Zn$_{4}$Cd$_{3}$O$_{7}$ (space group Cm), iron dopant on a zinc site (Fe$_{Zn}$) (site 1 of 4), 1 in 12 by LDA+U (remark: doubtful: the moment doesn't fit the electron count, so bands are partly filled on this k-mesh) => net spin magnetization integrated over the cell 4.64 Bohr magnetons, largest local magnetic moment (spin contribution) 4.050 Bohr magnetons
V3PO7 (space group R3m), (11-20) surface, 12.0 Å film by r2SCAN+D3(BJ)-ATM => ionization potential 4.54 eV
AgCuZn2 (space group I-4m2), (100) surface, 7.4 Å film by DFT-r2SCAN => DOS within ~0.2 eV of E$_{F}$ 0.297 states/eV per atom
CuLuSi (space group P6$_{3}$/mmc) by DFT-PBEsol => mean atomic volume 16.9 Å^3/atom; vs lab value: volume 17.33 Å³/atom (diffraction)
Ga3TeSeS, substitutional aluminum on the gallium site (next to 1 Ga, 1 S and 2 Te) in a sheet, 16.7% Al by DFT-r2SCAN (remark: doubtful) => E$_{vac}$ − E$_{CBM}$ 3.58 eV
Pb$_{2}$SnTeO$_{4}$Br$_{2}$ (space group Amm2) by DFT-HSE06 => crystallographic density D$_{x}$ 7.179 g/cm³, mean nearest-neighbor separation 2.376 angstrom, unit-cell parameter a 5.545 angstrom, b lattice parameter 5.674 angstrom, c-axis length 13.01 angstrom, average distance between Pb and its 4 nearest neighbours 2.553 angstrom
Ga$_{3}$AgPd$_{4}$La$_{2}$ (space group P-4m2) by DFT-PBEsol (remark: doubtful: the k-mesh, or the interpolation on it, may be too coarse) => DOS within ~0.4 eV of E$_{F}$ 0.574 states/eV per atom
PdSe (space group P4$_{2}$/mmc) by DFT-r2SCAN => unit-cell parameter a 3.674 angstrom, c-axis length 6.482 angstrom